Calculated properties

- Ru3Co3Ni2 in Immm: GGA-PBEsol volume 11.5 A^3/atom
- C18H8N4O2 in C2/m, no. 12, at 2 GPa: r2SCAN+D3(BJ) volume 8.7 A^3/atom [experiment: C18H8N4O2 (C2/m) at ambient pressure: volume 10.04 Å³/atom (296 K, diffraction)]